Ni7Fe [Fm-3m, No. 225] by PBEsol => average DOS within approximately ±0.2 eV of the Fermi level 1.203 states/eV per atom, spin polarisation of the electronic states near the Fermi level -73.12 %, largest atomic spin magnetic moment 2.820 μB
La2GaSi3 [Pmm2] by r2SCAN => ΔE_f -0.73 eV/atom
VTaNb [Imma, No. 74] by PBEsol (remark: without LO-TO splitting) => maximum zone-center phonon frequency (no LO-TO splitting) 342 cm⁻¹
Ca4PCl5 [C2/m, No. 12], ε_[100] = +2%, uniaxial by WC => volume 27.4 Å3/atom
epsilon-diindium trisulfide by HSE06 (remark: doubtful: it includes the strain energy of another functional's geometry) => ΔE_f -0.62 eV/atom; vs experiment: In2S3 (I41/amd): formation enthalpy = -360 kJ/mol (298 K, thermochemical tables)
MgLaNi2Ga2 [P-3m1] by PBEsol => lowest zone-center optical phonon frequency (negative if imaginary) 82.52 cm⁻¹, phonon contribution to the basal-plane electrical resistivity at 300 K 23.76 μΩ cm, e-ph resistivity at 300 K (I ∥ c) 74.23 μΩ cm, EPC constant λ 0.505, electron mean free path at 300 K 5.305 nm
ordered Sn0.5Si0.5HfO4 [P2/m, No. 10] by PBEsol => computed bandgap energy 2.26 eV
Mg2Zn2S3Te [R3m], +1.5% biaxial strain in the (0001) plane, other dimensions held by PBEsol => E(ε) − E(0) 4.067 meV/atom, mean in-plane normal stress in the tension-positive convention 1.825 GPa
ScNdSi [I4/mmm, No. 139] by MACE-MPA-0 (machine-learned potential) => volume 24.3 Å3/atom
ordered In0.75Ga0.25P [Amm2, No. 38] by HSE06 => computed bandgap energy 1.42 eV; vs experiment: In0.75Ga0.25P (P63mc): band gap = 1.6 eV (nanostructure, 10 K, photoluminescence assigned to band-to-band emission)
Sn2CuAuPd [P3m1, No. 156] by r2SCAN+rVV10 => average DOS within approximately ±0.2 eV of the Fermi level 0.269 states/eV per atom
CuMgTeF [P4/nmm, No. 129] by PET-MAD-S 1.6 (machine-learned potential) => ΔE_f -1.47 eV/atom
indium orthovanadate (InVO4) [Cmcm, No. 63] by LDA => computed E_g^dir 3.079 eV
NaCl-type cadmium monosulfide, ε_[110] = +0.5%, uniaxial by N12 => computed E_g^dir 1.922 eV; vs experiment: unstrained CdS (P63mc): band gap = 2.4 eV (bulk)
Ag2CaS2 [P-3m1, No. 164] by WC => computed E_g^dir 0.693 eV
Zn3HgMg2Se6 [P3m1, No. 156] by AM05 (remark: doubtful: it includes the strain energy of another functional's geometry) => ΔE_f -0.76 eV/atom
Ga3PSb2 [P3m1, No. 156], [0001]–[11-20] shear strain: +1.5% by optB86b-vdW => average DOS within approximately ±0.2 eV of the Fermi level 0.050 states/eV per atom
CdPb5S5Se [P3m1, No. 156], ε_[0001] = +2%, uniaxial by HSE06 => strain averaged over the two transverse directions -0.575 %
Cu3Rh2Ba [P6/mmm, No. 191] by PBEsol => ΔE_f 0.02 eV/atom
In3Nb5 [Cmmm, No. 65] by r2SCAN => average DOS within approximately ±0.2 eV of the Fermi level 0.589 states/eV per atom
CdCs2Te2 [Ibam, No. 72], in the Fr2CdTe2 lattice by PBEsol => lowest zone-center optical phonon frequency (negative if imaginary) 35.39 cm⁻¹, average high-frequency dielectric constant 4.774, n_avg (long-wavelength limit, mean over directions) 2.185
Cs4Ag2PAs [Amm2] by r2SCAN => hole effective mass (harmonic mean over directions) 1.182 m0
ZrY3O [Pm-3m, No. 221] by SevenNet-l3i5 (machine-learned potential) => ΔE_f -1.10 eV/atom
Li2Mg2TlGaO6 [C2] by r2SCAN+D3(BJ) (remark: without LO-TO splitting) => maximum zone-center phonon frequency (no LO-TO splitting) 610 cm⁻¹